Crystal	Space group	Case	Functional	Remark	Result	experimental value
La2Cu9Mn3P7	P-6, hexagonal	antimony incorporated on the phosphorus sublattice (Sb_P) (next to 3 Cu and 6 Mn), 1 of 14 replaced	PBEsol+DMFT	not the ground state	highest long-lived on-site d-electron moment in the paramagnetic (PM) phase 3.680 Bohr magnetons; largest instantaneous d-shell moment m_inst 3.795 Bohr magnetons	-
CaRuPtSi2	I-4m2, tetragonal	neutral ruthenium-on-platinum antisite (Ru_Pt), supercell of 25 atoms	optB88-vdW	-	density of states within about 0.4 eV of the Fermi energy 0.375 states/eV per atom	-
CuGeO3	-	sheet	r2SCAN meta-GGA	-	cell length a 2.929 Å; lattice parameter b 11.08 Å; thickness t measured between outermost atomic centres 6.267 Å	-
Hf2ZrNbS8	Pm, monoclinic	sheet, 2-layer-thick film	rVV10	-	cleavage energy 0.43 J/m²	-
Pd5Ni2	I4/mmm, tetragonal	-	SevenNet-0 (machine-learned potential)	-	formation enthalpy 0.02 eV per atom	-
TiMo2Si3Ge3	C2, monoclinic	-	r2SCAN meta-GGA	-	theoretical electronic band gap 0.00 eV	-
MgZn2P2	-	(11-20) film, about 8 Å thick (on the ordered crystal's own axes), with Cd for the outermost Zn	HSE06 hybrid DFT	-	theoretical direct band gap 1.013 eV	-
LaPt4Ga6	P-6m2, hexagonal	-	DFT-LDA	-	density of states within about 0.4 eV of the Fermi energy 0.388 states/eV per atom	-
ThFe2Ge2	I4/mmm, tetragonal	(1 0 1) facet, 3.8 Å thick	r2SCAN meta-GGA	doubtful: the reference from which the result counts may be unsound	surface energy 1.28 J/m²	-
Pd2CuIn	I4/mmm, tetragonal	(1 0 0) facet, 10.1 Å thick	DFT (PBEsol)	doubtful	vacuum work function 4.57 eV	-
Fe3Al4	I4/mmm	-	LDA+SOC	-	density of states within about 0.2 eV of the Fermi energy 0.436 states/eV per atom; largest atomic spin magnetic moment 1.617 Bohr magnetons; highest atom-resolved orbital moment m_L in absolute value 0.036 Bohr magnetons	-
Sr2IrRhO8	C2, monoclinic	-	r2SCAN meta-GGA	doubtful	lattice parameter b 13.15 Å; average distance between Ir and its 6 nearest neighbours 1.912 Å	-
LaSc5Zn4	P4/mmm, tetragonal	(1 0 1) facet, 9.8 Å thick	r2SCAN meta-GGA	-	vacuum work function 3.54 eV	-
double perovskite Ba2LuIrO6	-	lead incorporated on the iridium sublattice (Pb_Ir), 1 of 4 replaced	r2SCAN meta-GGA	-	density of states within about 0.4 eV of the Fermi energy 0.211 states/eV per atom; spin polarisation in the vicinity of the Fermi level -95.27 %; total spin moment m_s of the cell 7 Bohr magnetons; largest atomic spin magnetic moment 1.088 Bohr magnetons	-
Sc2IrO6	P42/mnm	(001) surface, 18.7 Å film	HSE06 hybrid DFT	-	vacuum work function 3.95 eV	-
CaLa2RuO6	P21/c, monoclinic	neutral lanthanum self-interstitial (La_i), supercell of 40 atoms	r2SCAN+D3(BJ)	-	total spin moment m_s of the cell 5 Bohr magnetons; largest atomic spin magnetic moment 1.256 Bohr magnetons	-
ordered Ga0.8Al0.2P0.8As0.2	I-4m2, tetragonal	-	PET-OMAD-S (machine-learned potential)	-	elastic stiffness c44 56.61 GPa; ν (Hill average) 0.261; empirical-model Hv 6.535 GPa; aggregate compressional wave velocity V_P 5.743 km/s; polycrystalline transverse sound velocity 3.267 km/s; θ_D^el 394.0 K	-
Ti3Ru2Cu	P4/mmm	(110) surface, 8.6 Å film	DFT (PBEsol)	-	theoretical electronic band gap 0.00 eV	-
LaIrRhSnP	P4/nmm, tetragonal	(1 0 0) facet, 6.2 Å thick	r2SCAN meta-GGA	-	vacuum work function 3.94 eV	-
InSbS4	P2/m, monoclinic	sheet, number of layers: 1	HSE06 hybrid DFT	-	electron affinity χ 5.65 eV	-
CuAsF5	C2/c	-	SevenNet-0+D3(BJ) (machine-learned potential)	not the ground state; without LO-TO splitting	highest phonon wavenumber at q = 0 (without LO–TO splitting) 597 cm^-1	-
BaSrPtO3	C2/m, monoclinic	(1 0 0) facet, 6.5 Å thick	r2SCAN meta-GGA	-	surface energy 0.63 J/m²	-
V6MoAl	Amm2, orthorhombic	nickel incorporated on the aluminum sublattice (Ni_Al), 1 of 4 replaced	HSE06 hybrid DFT	-	density of states within about 0.4 eV of the Fermi energy 0.767 states/eV per atom	-
Bi2Te2S	C2/m, monoclinic	-	rev-vdW-DF2	-	V/N 31.7 Å³ per atom	Bi2Te2S (R-3m): volume = 32.48 Å³/atom (diffraction)
WV2IrO8	Imm2, orthorhombic	neutral oxygen vacancy defect (Va_O) (site 2 of 4), supercell of 36 atoms	DFT (PBEsol)	-	density of states within about 0.4 eV of the Fermi energy 0.378 states/eV per atom; spin polarisation in the vicinity of the Fermi level 53.86 %; total spin moment m_s of the cell 5.722 Bohr magnetons; largest atomic spin magnetic moment 1.000 Bohr magnetons	-
Pt3B2	R-3c, rhombohedral	-	DFT (PBEsol)	without LO-TO splitting	highest phonon wavenumber at q = 0 (without LO–TO splitting) 576 cm^-1	-
Ru7IrSi8	Fmmm, orthorhombic	neutral iridium-on-silicon antisite (Ir_Si) (next to 8 Ru), 32-atom cell, μ_i = μ_i(pure element)	DFT (PBEsol)	-	ΔE_f 2.96 eV	-
Mg3La3Ir2Au	P31m, trigonal	-	vdW-DF-cx	-	density of states within about 0.4 eV of the Fermi energy 0.649 states/eV per atom	-
CaNiIn4	Cmcm, orthorhombic	(1 1 0) facet, 4.2 Å thick	HISS	-	theoretical electronic band gap 0.00 eV	-
Ca3Mg2Ag	P4/mmm	-	r2SCAN meta-GGA	-	cell length a 3.755 Å; cell length c 12.38 Å	-
Sc3Rh2Ag	P4/mmm, tetragonal	(1 1 0) facet, 6.8 Å thick	BEEF-vdW	-	vacuum work function 3.92 eV	-
MgBeCd2Te4	Cm, monoclinic	neutral beryllium vacancy defect (v_Be), supercell of 48 atoms	DFT (PBEsol)	doubtful: it relaxed to a cell whose proportions differ from the given one's by over 8%	theoretical max. energy gap near E_F 1.332 eV; theoretical E_LUMO − E_HOMO 0.000 eV	-